We ran r2SCAN on CGeSi$_2$ (P-4m2) (-3% uniaxial strain along [100]) and found that its calculated E$_g$ is 0.0 eV. When O$_5$V$_2$ (Pmma) (on the lattice of Ta2O5) is calculated with PBE, the calculated E$_g$ is 0.0 eV. In experiments on unstrained O5V2 (orthorhombic layered (Pmmn)), the optical gap is 2.3 eV (single crystal, 300 K, transmission EELS). We ran r2SCAN on AgCu$_2$Sn (P-6m2) and found that its calculated E$_g$ is 0.0 eV. When tetragonal CsAuCl3 perovskite (I4/mmm) (+2.4% uniaxial strain along [001]) is calculated with HSE06@PBE, the calculated E$_g$ is 1.1 eV. When AgInSn (F-43m) is calculated with PBE, the calculated E$_g$ is 0.0 eV. We ran WC on CMoW (P3m1) (-4.5% uniaxial strain along [1-100], other dimensions held) and found that its calculated E$_g$ is 0.0 eV. When CaF2 (Fm-3m) (+1% uniaxial strain along [001]) is calculated with PBE, the calculated E$_g$ is 7.3 eV. In experiments on unstrained CaF2 (Fm-3m), the band gap is 12.0 eV. When Ge$_2$ScZn$_2$ (I4/mmm) is calculated with PBEsol, the calculated E$_g$ is 0.0 eV.